Computed values

Eu3SnI8 (P-3m1, no. 164) / the Hubbard-I limit (on PBEsol, with multiplets scaled to measurement) / valence state of the f-block ion (Hubbard-I limit) 2
Tl2ZrSe3 (P2_1/m, no. 11) / hybrid DFT (HSE06) / calculated min. direct gap 0.87 eV